Computed values

| Formula | Symmetry | Case | Functional | Remark | Result | observed |
|---|---|---|---|---|---|---|
| scandium indium aluminum nitride (ScInAlN3) | P3m1 | O(N) defect (site 5 of 6), 1 in 24 | PBE | - | substitution energy -2.61 eV | - |
| LaSbTe(100) slab | P4/nmm | 8.8 Å film | PBE | - | electron affinity 4.24 eV | - |
| GaAlO3 | R3c | neutral Al-on-Ga antisite, 40-atom cell, from the pure elements | PBE+D3 | doubtful: it includes the strain energy of another functional's geometry | formation energy -3.07 eV | - |
| copper hafnium phosphide (Cu2HfP2) | P-3m1 | (0001) face, 12.2 Å film | r2SCAN | doubtful: it includes the strain energy of another functional's geometry | surface energy 0.70 J/m2 | - |
| monoclinic AlNbO4 | C2/m | (100) surface, 11.6 Å film | PBE | - | ionization energy 7.69 eV | - |
| In2AlGaPAs3 | Pmm2 | - | HSE06 | doubtful: it includes the strain energy of another functional's geometry | energy of mixing from In2Ga2PAs3 and In2Al2PAs3 in the Pmm2 structure 3.754 meV/atom | - |
| CuAu-type CuInSe2 | - | Pb(In) defect, 1 in 8 | r2SCAN | - | calculated widest gap near the Fermi level 0.439 eV; calculated gap between filled and empty levels 0.000 eV | undoped CuInSe2 (chalcopyrite, I-42d): band gap 1.01 eV (quoted experimental gap-composition relation) |
| rock-salt MgS(001) slab | - | 7.8 Å film | r2SCAN | - | calculated smallest direct gap 4.018 eV | - |
| Bi4InSbTe9 | P1 | neutral Va(Te) defect (site 4 of 9), 30-atom cell, from the pure elements | r2SCAN+D3(BJ) | doubtful: it includes the strain energy of another functional's geometry | formation energy 1.54 eV | - |
| Ba2TiNbO6 | P4/mmm | - | PBE | - | formation energy -2.98 eV/atom | - |
| In4AlGa3S4Se4 | Pm | - | PBE+D3(BJ) | - | mean distance from Ga to its 4 nearest neighbours 2.482 Å; mean distance from Al to its 4 nearest neighbours 2.437 Å | - |
| Co4SiGe | Pmc2_1 | - | PBEsol | - | density of states within about 0.4 eV of the Fermi level 1.023 states/eV per atom; spin polarisation near the Fermi level -9.34 %; largest spin moment on one atom 0.391 μB | - |
| Mg5SSe3Te(100) slab | Imm2 | 8.6 Å film | PBE+D4 | - | electron affinity 3.44 eV | - |
| Cu2Sb-type MnAlGe | P4/nmm | (100) surface, 7.7 Å film | PBEsol | - | mean distance to the nearest neighbour 2.474 Å; distance between the film's outermost nuclei 6.069 Å; shortest distance between two atoms 2.437 Å | - |
| B20 NiSi | P213 | - | r2SCAN | - | density of states within about 0.2 eV of the Fermi level 0.311 states/eV per atom | - |
| Si2CGe | Pmm2 | - | GFN1-xTB (tight binding) | - | density of states within about 0.4 eV of the Fermi level 0.150 states/eV per atom | - |
| calcium fluoride (CaF2) | - | (010)-oriented slab, about 7 Å thick, with Cl for the outermost F | HSEsol | - | calculated smallest direct gap 7.507 eV | - |
| SnSiO4 | P21 | - | HSE06@PBE | - | calculated band gap 4.25 eV | - |
| Ti3Cr3C2N4 | P3m1 | - | MACE-MPA-0 (machine-learned potential) | - | formation energy -0.89 eV/atom | - |
| Mg6S2Se3Te | Pm | - | HSE06@PBE | - | calculated band gap 2.62 eV | - |
| zirconium titanium oxide (ZrTiO4) | I-4m2 | (100) face, 5.9 Å film | PBEsol | - | electron affinity 4.13 eV | - |
| Ti2Al2CN | Imm2 | - | PET-MAD-S 1.6 (machine-learned potential) | - | volume 12.2 Å³/atom | - |
| MnP-type WP | Pnma | - | PBE | - | density of states within about 0.2 eV of the Fermi level 0.416 states/eV per atom | - |
| yavapaiite-type BaGeP2O8 | - | F(O) defect (4-fold site), 1 in 24 | vdW-DF-cx | - | calculated widest gap near the Fermi level 3.524 eV; calculated gap between filled and empty levels 0.000 eV | - |